Computed values

When δ-Pd2Al3 (space group P-3m1) is calculated with DFT-r2SCAN, the crystal density is 6.139 g/cm3, the average nearest-neighbor distance is 2.536 Å, the lattice parameter a is 4.211 Å, the cell length c is 5.175 Å and the mean Pd-site bond distance (CN = 11) is 2.686 Å. As measured, it has a density of 6.132 g/cm³ (X-ray) and a = 4.216, c = 5.166 Å (hexagonal, X-ray diffraction).

When InGaAs2 (space group Pmc2_1) is calculated with HSEsol, the computed bandgap energy is 0.61 eV. In experiments on Ga0.5In0.5As (alloy, F-43m), the band gap is 0.75 eV.

When CdZrIrNi (space group F-43m) is calculated with DFT-HSE06, the frequency of the lowest Γ-point optical mode (negative values denote imaginary frequencies) is 123.5 cm⁻¹.

We ran r2SCAN+SOC on Zn3Al (space group R-3m) (remark: doubtful) and found that its mean density of states in a window of roughly ±0.2 eV centred on E_F is 0.249 states/eV per atom and its avg. Fermi velocity v_F is 11.94 10⁵ m/s.

We ran DFT-r2SCAN on V2MoCu (space group P4/mmm) and found that its computed bandgap energy is 0.00 eV.

We ran AM05 on PtPd (space group P-6m2) and found that its E_form is 0.01 eV/atom.

When TeO3 (space group R-3c) (-1.6% uniaxial strain along [0001]) is calculated with evGW@r2SCAN, the computed min. direct gap is 4.188 eV.

When BaFe2PAs (space group I4mm) (+0.75% uniaxial strain along [100]) is calculated with PBEsol+DMFT, the largest local d moment surviving at long times in the paramagnet is 0.309 Bohr magnetons, the largest unscreened (instantaneous) d-shell local moment is 1.768 Bohr magnetons and the m*/m_band is 1.460.

We ran DFT-r2SCAN on half-Heusler ZrNiGe (+3% biaxial strain in the (001) plane, other dimensions held) (remark: without LO-TO splitting) and found that its highest optical phonon frequency at Γ is 229 cm⁻¹.

We ran DFT-r2SCAN on FrTl2NbSe4 (space group I-42m) and found that its V/N is 35.6 Å³ per atom.

We ran DFT-r2SCAN on BaCaTe2 (space group P4/mmm) and found that its mean electronic dielectric constant ε_∞ is 5.634 and its mean long-wavelength refractive index is 2.373.

We ran DFT-r2SCAN on Zr2CAs (space group P63/mmc) (on the lattice of Ti2CAs) and found that its room-temperature resistivity is 28.3 uOhm cm.

We ran HISS on MgHg3O4 (space group P-43m) (remark: doubtful) and found that its computed bandgap energy is 0.81 eV.

When cubic boron arsenide (space group F-43m) (+1% biaxial strain in the (110) plane) is calculated with DFT-r2SCAN, the frequency of the lowest Γ-point optical mode (negative values denote imaginary frequencies) is 680.5 cm⁻¹, the lattice thermal conductivity at 300 K, averaged over x, y and z is 1337 W/mK and the lattice thermal conductivity (κ_xx + κ_yy + κ_zz)/3 at 300 K with one isotope per element is 1567 W/mK. Experimentally, unstrained BAs (zincblende, F-43m) has a thermal conductivity of 11.4 W/(cm K).

We ran MACE-MPA-0+D3(BJ) (machine-learned potential) on MgZnO2 (space group R3m) (+2.4% biaxial strain in the (10-10) plane) and found that its V/N is 12.3 Å³ per atom.

We ran DFT-r2SCAN on rock-salt hafnium nitride and found that its V/N is 11.6 Å³ per atom. Measurements on it find a volume of 11.53 Å³/atom (diffraction).